| compound | symmetry | case | experiment | method | remark | computed minimum direct energy gap [eV] |
|---|---|---|---|---|---|---|
| InAlP2 | P3m1 | (11-20) biaxial strain, ε_∥ = +2%, ε_⊥ = 0 | In0.5Al0.5P (zincblende random alloy, F-43m): smallest direct gap = 2.6 eV (film, low-temperature optical absorption) | PBE0@PBE | - | 2.682 |
| HfSnO4 | P-4m2 | - | - | GW (G0W0 from PBE) | - | 3.346 |
| Mg6ZnS7 | R-3m | -0.75% biaxial strain in the (0001) plane | - | DFT (PBE) | - | 2.239 |
| InGa2BN4 | Cm | - | - | PBE0@PBE | - | 3.069 |
| Cd3S2Se | P3m1 | (0001) biaxial strain, ε_∥ = -3%, ε_⊥ = 0 | - | GW (G0W0 from PBE) | - | 1.336 |
| Sr2HfSnO6 | Fm-3m | - | - | r2SCAN+D3(BJ)-ATM | - | 4.927 |
| vacancy-ordered double perovskite Cs2TiCl6 | - | - | - | DFT (PBE) | - | 2.280 |
| AlB5P6 | Cm | uniaxial strain ε = -0.8% along [100] | - | HSE06@PBE | - | 2.171 |
| AsI3 | R-3 | - | - | PBE+D3 | - | 2.064 |
| strontiofluorite (SrF2) | - | (110) in-plane biaxial strain of -1% | - | GW (G0W0 from PBE) | - | 10.34 |
| WMo3Se2Te6 | Pm | (001) in-plane biaxial strain of +0.5% | - | HSE06@PBE | - | 1.315 |
| Pb6SeS2Te3 | P31m | - | - | HSEsol | - | 1.373 |
| HfTiO4 | Pmn2_1 | (001) biaxial strain, ε_∥ = +2.25%, ε_⊥ = 0 | - | DFT (PBEsol) | - | 3.355 |
| ZrSiC2 | P6_3mc | - | - | HSE06@PBE | - | 1.701 |
| Ru4GeSi3 | R3 | - | - | B3LYP | doubtful: the step to a band edge, which was taken from another method's bands, may not hold here | 1.190 |
| alpha-GeTe | - | - | - | optB88-vdW | - | 0.827 |